Task: estimate the DFT (PBEsol) result for FePd₅Sb (P4/mmm) (-2.25% uniaxial strain along [110]).
Answer: volume per atom 15.9 Å^3/atom

Task: estimate the GFN1-xTB (tight binding) result for AuAg₈ (I4/mmm) (+1% biaxial strain in the (001) plane).
Answer: volume per atom 19.1 Å^3/atom

As measured, unstrained C6H11AuCl2S3 (P212121) has a volume of 12.47 Å³/atom (173 K, diffraction).
Task: estimate the rVV10 result for C₆H₁₁AuCl₂S₃ (P2₁2₁2₁) (+1% uniaxial strain along [001]).
Answer: volume per atom 12.2 Å^3/atom

Q: What does r2SCAN meta-GGA give for Pd₂Co₃Ni₂ (R3m)?
A: The volume per atom is 12.1 Å^3/atom.